{"compound": "copper tantalum sulfide CuTaS3", "space_group": "Pnma, #62", "method": "rSCAN", "calculated bandgap [eV]": 0.52, "measured": "band gap 1.24 eV (photoluminescence)"}
{"compound": "GaBNAs", "space_group": "P-6m2, #187", "system": "-1% [11-20] uniaxial strain", "method": "PBE+D3(BJ)", "calculated bandgap [eV]": 0.59}
{"compound": "TaNb3AsP3", "space_group": "Cm", "system": "+3% biaxial strain in the (001) plane", "method": "SCAN", "calculated bandgap [eV]": 0.00}
{"compound": "Co3PdGeSi3", "space_group": "Pm, #6", "system": "in the Pt3PdGeSi3 lattice", "method": "DFT-PBE", "calculated bandgap [eV]": 0.00}
{"compound": "MgMn intermetallic", "space_group": "Pm-3m, #221", "method": "DFT (r2SCAN)", "calculated bandgap [eV]": 0.00}
{"compound": "GeSb2Te4", "space_group": "R3m", "method": "LAK", "remark": "doubtful: the gap is so narrow that the bands may be crossed or inverted", "calculated bandgap [eV]": 0.07}
{"compound": "Hg3ZnSSe3", "space_group": "R3m, #160", "method": "revTPSS", "calculated bandgap [eV]": 0.00}
{"compound": "Sn6S5Se", "space_group": "Amm2, #38", "system": "P = 0.5 GPa", "method": "hybrid DFT (HSE06)", "calculated bandgap [eV]": 0.33}
{"compound": "PbHgSeTe", "space_group": "P63mc, #186", "method": "hybrid DFT (HSE06)", "calculated bandgap [eV]": 0.90}
{"compound": "indium gallium aluminum phosphide InGaAlP3", "space_group": "P3m1, #156", "system": "-0.75% [1-100] uniaxial strain", "method": "HSE06@PBE", "calculated bandgap [eV]": 1.74}
{"compound": "Fe3Co2Ni7 intermetallic", "space_group": "P-4m2, #115", "system": "+2.4% equibiaxial strain in (001), other strain components zero", "method": "PW91", "calculated bandgap [eV]": 0.00}
{"compound": "Cu5CdO6", "space_group": "Cm", "method": "DFT-PBE", "calculated bandgap [eV]": 0.00}